DFT results

Crystal & Space group & Case & Functional & Remark & Result & experiment \\
\hline
cubic intermetallic Ti2ReRu & Fm-3m & (110)-oriented surface, d_slab = 4.4 Å & PBE & - & mean distance to the nearest neighbour 2.542 Å; distance between the film's outermost nuclei 2.076 Å; shortest distance between two atoms 2.538 Å & - \\
monoclinic AgAlSSe & Cc & (010)-oriented surface, d_slab = 4.1 Å & PBE & - & electron affinity 3.6 eV & - \\
orthorhombic iron niobium oxide FeNbO4 & Cmmm & - & PBE & - & largest spin moment on one atom 3.906 μB & - \\
tetragonal intermetallic MnNiAl2 & P4/mmm & (110)-oriented surface, d_slab = 9.9 Å & SevenNet-l3i5 (machine-learned potential) & - & surface energy 1.7 J/m² & - \\
rhombohedral aluminum indium oxide AlInO3 & R32 & Al_In^×, relative to the pure elements, supercell of 40 atoms & revPBE & doubtful: it includes the strain energy of another functional's geometry & formation energy -3.8 eV & - \\
monoclinic intermetallic CoNiAl2 & P2_1 & (100)-oriented surface, d_slab = 13.7 Å & PW91 & - & density of states within about 0.2 eV of the Fermi level 0.645 states/eV per atom & - \\
cubic thallium vanadium selenide Tl3VSe4 & I-43m & - & PBE0 & - & calculated widest gap near the Fermi level 2.939 eV; calculated gap between filled and empty levels 2.939 eV & - \\
zinc-blende AlSb & - & (110)-oriented surface, d_slab = 10.9 Å & RPBE & - & ionization energy 4.8 eV & ionisation energy = 5.22 eV ((110) face) \\
V2Mo8Ge3Si3 & C2 & neutral Mo vacancy (13-fold site), 32-atom cell, from the pure elements & PET-OMat-S (machine-learned potential) & - & formation energy 1.4 eV & - \\
Ga4Bi3Sb & I4mm & - & PBE & - & volume 27 Å³ per atom & - \\
orthorhombic ordered Zr0.5Ti0.5Si & Pmc2_1 & (010)-oriented surface, d_slab = 5.1 Å & PET-OMAD-S (machine-learned potential) & - & surface energy 2.3 J/m² & - \\
orthorhombic ordered Zr1.5Ti0.5N & Amm2 & (010)-oriented surface, d_slab = 3.8 Å & PET-MAD-S 1.6 (machine-learned potential) & - & surface energy 2.3 J/m² & - \\
tetragonal intermetallic RuCuAl4 & I422 & (100)-oriented surface, d_slab = 11.9 Å & PBEsol & - & work function 4.2 eV & - \\
WMoAl10 & P312 & Ga substituting for Al (site 4 of 5), 1 in 30 & rSCAN & - & density of states within about 0.4 eV of the Fermi level 0.183 states/eV per atom & - \\
orthorhombic intermetallic NiAl5 & Cmmm & (100)-oriented surface, d_slab = 5.9 Å & revPBE & doubtful & density of states within about 0.2 eV of the Fermi level 0.578 states/eV per atom & - \\
triclinic manganese aluminum oxide MnAlO3 & P-1 & Zn_Mn, 1 of 6 replaced & AM05 & - & net spin moment of the cell 3 μB; largest spin moment on one atom 3.549 μB & - \\